Calculated properties

Experiment gives unstrained Ag3AsS3 (R3c) a smallest direct gap of 2.17 eV (optical absorption). Calculations on Ag3AsS3 (space group R3c) (+3% uniaxial strain along [0001]) with HSE06@PBE yield a calculated lowest direct band-gap energy E_dir of 2.301 eV.
In experiments on Al0.75Ga0.25N (alloy, wurtzite, P63mc), the band gap is 5.25 eV (film, 300 K, deep-UV photoluminescence). Calculations on ordered Al0.75Ga0.25N (space group P3m1, no. 156) (shear strain of +1.5% between the [1-100] and [0001] directions) with HSE06@PBE yield a calculated lowest direct band-gap energy E_dir of 4.446 eV.
With r2SCAN+D3(BJ), we obtain for orthorhombic silicon diselenide ((100) in-plane biaxial strain of +1%, no out-of-plane cell relaxation) a calculated lowest direct band-gap energy E_dir of 2.346 eV.
With GGA-PBEsol, we obtain for ordered Mg0.5Cd0.5Ga2O4 (space group F-43m, no. 216) a calculated lowest direct band-gap energy E_dir of 2.299 eV.